Simulation summary

| formula | space group | system | method | remark | calculated smallest direct gap [eV] | experiment |
|---|---|---|---|---|---|---|
| ordered Ge0.5Si0.5O2 | C222_1, orthorhombic | +1% biaxial strain in the (001) plane | DFT-PBEsol | - | 4.329 | - |
| GaP | P-6m2, hexagonal | - | HSE06@PBE | - | 1.732 | GaP (F-43m): smallest direct gap 2.9 eV (0 K) |
| Mg3Cd4SeTe6 | Cm | +2% biaxial strain in the (001) plane, other dimensions held | HSE06@PBE | - | 1.895 | - |
| SnSi2O6 | C222 | +2% uniaxial strain along [010] | DFT-PBE | - | 3.309 | - |
| AlInGa4P4As2 | Cm, monoclinic | -1% biaxial strain in the (100) plane | DFT-HSE06 | - | 2.245 | - |
| Sn3Se4S2 | - | 2D slab, +2% uniaxial strain in its plane, at right angles to a shortest lattice vector | HSE06@PBE | - | 1.904 | - |
| Ca2TiSnO6 | Amm2 | - | LAK | - | 3.935 | - |
| MgZn2Se3 | P3m1 | at 2 GPa | rev-vdW-DF2 | - | 1.429 | - |
| Ba2ZrPbO6 | Fm-3m, cubic | at 5 GPa | B3LYP | - | 4.321 | - |
| BiSb3Se2Te4 | Cm, monoclinic | +1.6% biaxial strain in the (001) plane, other dimensions held | HSE06@PBE | doubtful: the step to a band edge, which was taken from another method's bands, may not hold here | 0.184 | - |
| ordered Hf0.5Zr0.5O2 | I4_1/a, tetragonal | - | DFT-PBEsol | - | 4.243 | - |
| ordered PbS0.25Se0.25Te0.5 | P2/m, monoclinic | +3.6% shear strain between [100] and [010] | DFT-PBE | - | 0.458 | - |
| rutile (TiO2) | - | -1% uniaxial strain along [100] | MS2 | - | 2.300 | unstrained TiO2 (rutile, P42/mnm): smallest direct gap 3.2 eV |
| ordered LaI1.5Br1.5 | P-6, hexagonal | - | DFT (LDA) | - | 2.579 | - |
| InGaN2 | P3m1 | - | PW91 | - | 0.208 | In0.5Ga0.5N (alloy, wurtzite, P63mc): band gap 1.75 eV (film, 295 K, optical absorption) |
| ordered Ge0.4Si0.6C | R3m, rhombohedral | - | DFT-PBE | - | 3.068 | - |